First-principles data

| Compound | Symmetry | Case | Functional | Remark | Result | experiment |
|---|---|---|---|---|---|---|
| Ge1 Hf2 Pt2 Sn1 | R3m | - | DFT-PBEsol | - | static dielectric constant 20.4 | - |
| Al1 Ca1 Ga1 Se4 | Ama2 | - | MS2 | - | electron effective mass 0.45 m_e | - |
| As5 B4 Ga1 | Cm | - | DFT (r2SCAN) | - | mean distance from B to its 4 nearest neighbours 2.103 Å | - |
| F6 Hf1 V1 | Fm-3m | - | DFT (r2SCAN) | without LO-TO splitting | highest zone-center phonon 653 cm-1 | - |
| BaMnSO | P21/m | +1% biaxial strain in the (010) plane | DFT (r2SCAN) | - | volume 20.5 Å³/atom | - |
| As2 S6 Sn3 | P-3 | - | DFT (r2SCAN) | - | formation energy -0.28 eV/atom | - |
| Lu1 O2 | P-1 | lattice fixed to that of LaO2 | DFT-PBEsol | doubtful: a control may not isolate what it is meant to, or may not be quite as described; without LO-TO splitting | highest zone-center phonon 1088 cm-1 | - |
| Mg6 S2 Se1 Te3 | P1 | - | SevenNet-l3i5+D3(BJ) (machine-learned potential) | - | shear modulus (Hill average) 13.86 GPa; Young's modulus (Hill average) 37.49 GPa; Poisson's ratio (Hill average) 0.352; longitudinal speed of sound in a polycrystal 4.252 km/s; transverse speed of sound in a polycrystal 2.030 km/s; elastic Debye temperature 224.8 K | - |
| At4 Ca4 Cl3 F1 | I-42m | - | r2SCAN+D3(BJ)-ATM | - | hole mass (harmonic mean over directions) 1.816 m_e; highest zone-centre vibration of the computed cell 292.4 cm⁻¹ | - |
| Ag1 Au1 Br2 Cl2 | P-1 | - | PET-MAD-S 1.6+D3(BJ) (machine-learned potential) | without LO-TO splitting | highest zone-center phonon 330 cm-1 | - |
| Al1 B1 P2 | Pmn21 | - | DFT (r2SCAN) | - | calculated smallest direct gap 0.876 eV | - |
| silicon carbide | I212121 | under 5 GPa | DFT-PBEsol | without LO-TO splitting | highest zone-center phonon 890 cm-1 | SiC (3-layer polytype, F-43m) at ambient pressure: highest zone-centre phonon 795 cm⁻¹ (Raman) |
| Cu1 In1 Sc2 | P4/mmm | under 1 GPa | revTPSS | - | volume 19.0 Å³/atom | - |
| La3CuAl3Ge2 | P-62m | - | PET-MAD-S 1.6 (machine-learned potential) | - | formation energy -0.66 eV/atom | - |
| S1 Se3 Te2 Zr3 | P3m1 | - | r2SCAN+rVV10 | - | formation energy -1.44 eV/atom | - |
| Zn3In | R-3m | - | DFT (r2SCAN) | - | resistivity times mean free path, ρλ (in the basal plane) 6.907 10⁻¹⁶ Ω m²; resistivity times mean free path, ρλ (along c) 9.989 10⁻¹⁶ Ω m² | - |
| Co6 Ga1 Ge4 Zn1 | P6/mmm | - | DFT-PBEsol | - | lowest optical phonon at the zone centre (negative if imaginary) 62.30 cm⁻¹ | - |
| Ca2Rh3 | Immm | - | DFT (r2SCAN) | - | density of states within about 0.2 eV of the Fermi level 0.583 states/eV per atom; spin polarisation near the Fermi level -29.44 %; largest spin moment on one atom 0.533 μB; Drude plasma energy (mean over directions) 4.744 eV; resistivity times mean free path, ρλ (mean over directions) 13.99 10⁻¹⁶ Ω m² | - |
| In1 N4 Sc2 Y1 | Pmmm | - | PET-OMAD-S (machine-learned potential) | - | lowest optical phonon at the zone centre (negative if imaginary) 122.7 cm⁻¹ | - |
| Ba3 Ge1 O1 S4 | R3m | - | DFT (r2SCAN) | without LO-TO splitting | highest zone-center phonon 680 cm-1 | - |
| corundum-type gallium oxide | - | ε_[1-100] = +3%, uniaxial | RS-DDH | - | calculated smallest direct gap 5.337 eV | unstrained Ga2O3 (corundum, R-3c): smallest direct gap 5.32 eV |
| TaVMo2 | C2/m | - | SevenNet-0 (machine-learned potential) | without LO-TO splitting | highest zone-center phonon 211 cm-1 | - |
| In3 Mg1 Pd2 | P6/mmm | - | vdW-DF-C09 | - | calculated band gap 0.00 eV | - |
| C1 Ge2 Si3 | I-4m2 | ε_[110] = -3.6%, uniaxial | GFN1-xTB (tight binding) | without LO-TO splitting | highest zone-center phonon 469 cm-1 | - |
| Ag2 Hg1 Pb1 Te4 | I-42m | - | hybrid DFT (HSE06) | - | calculated band gap 0.00 eV | - |
| epsilon1-Cu3Ge | Pmmn | +3% biaxial strain in the (010) plane | DFT (r2SCAN) | - | lattice constant a 4.304 Å; lattice constant b 5.088 Å; lattice constant c 4.657 Å; density 8.574 g/cm³; mean distance to the nearest neighbour 2.538 Å; shortest distance from Ge to its first shell of neighbours 2.544 Å | Cu3Ge (Pmmn): a = 4.2 Å (on the paper's own axes) |
| Au6 Li1 Pd1 | I4/mmm | - | hybrid DFT (HSE06) | - | calculated band gap 0.00 eV | - |
| Co1 F6 Tl1 | R-3 | - | DFT-PBEsol | - | density of states within about 0.2 eV of the Fermi level 0.697 states/eV per atom; spin polarisation near the Fermi level -99.87 %; shear modulus (Hill average) 19.32 GPa; Young's modulus (Hill average) 45.61 GPa; elastic constant C11 42.17 GPa; elastic constant C12 -0.52 GPa | - |
| wurtzite cadmium sulfide | P63mc | +1.5% biaxial strain in (11-20), no Poisson relaxation | DFT (r2SCAN) | - | mean distance to the nearest neighbour 2.571 Å; shortest distance from Cd to its first shell of neighbours 2.571 Å; longest distance from Cd to its first shell of neighbours 2.580 Å | - |
| Al2CTe | P-4m2 | - | MACE-MPA-0 (machine-learned potential) | doubtful: it relaxed to a cell whose proportions differ from the given one's by over 8% | volume 18.7 Å³/atom | - |
| zinc-blende MgSe | F-43m | +2.4% biaxial strain in the (111) plane | DFT (r2SCAN) | - | volume 27.0 Å³/atom | - |
| Ca1 Ir2 Sc1 Ta1 | I-4m2 | - | DFT-PBEsol | - | elastic constant C33 212.7 GPa; elastic constant C44 33.89 GPa; Drude plasma energy (mean over directions) 2.756 eV; Drude plasma energy (in the basal plane) 2.542 eV; Drude plasma energy (along c) 3.139 eV; resistivity times mean free path, ρλ (mean over directions) 21.04 10⁻¹⁶ Ω m² | - |